First-principles data

| Crystal | Symmetry | Functional | Result | experiment |
|---|---|---|---|---|
| CsCr<sub>2</sub>Cl<sub>6</sub> | P-31m | HSE | magnitude of the largest Cr magnetic moment within atomic spheres 3.16 μB | - |
| Y<sub>2</sub>V<sub>3</sub>O<sub>9</sub> | P2<sub>1</sub> | HSE | magnitude of the largest V magnetic moment within atomic spheres 0.78 μB | - |
| Sr<sub>3</sub>Ca<sub>5</sub>Mn<sub>7</sub>FeO<sub>24</sub> | Cm | HSE | magnitude of the largest Fe magnetic moment within atomic spheres 3.43 μB; magnitude of the largest Mn magnetic moment within atomic spheres 2.64 μB | - |
| CeMoO<sub>4</sub>Br | Pc | HSE | magnitude of the largest Ce magnetic moment within atomic spheres 0.95 μB | - |
| Cs2LiVF6 | C2/m | HSE | magnitude of the largest V magnetic moment within atomic spheres 1.53 μB | - |
| FeRhF6 | P-31c | HSE | magnitude of the largest Fe magnetic moment within atomic spheres 4.12 μB | - |
| α-copper pyrovanadate | - | HSE | magnitude of the largest Cu magnetic moment within atomic spheres 0.75 μB | ordered moment 0.93 μB (for Cu, neutron diffraction) |
| MgMoF<sub>6</sub> | P-31c | HSE | magnitude of the largest Mo magnetic moment within atomic spheres 1.13 μB | - |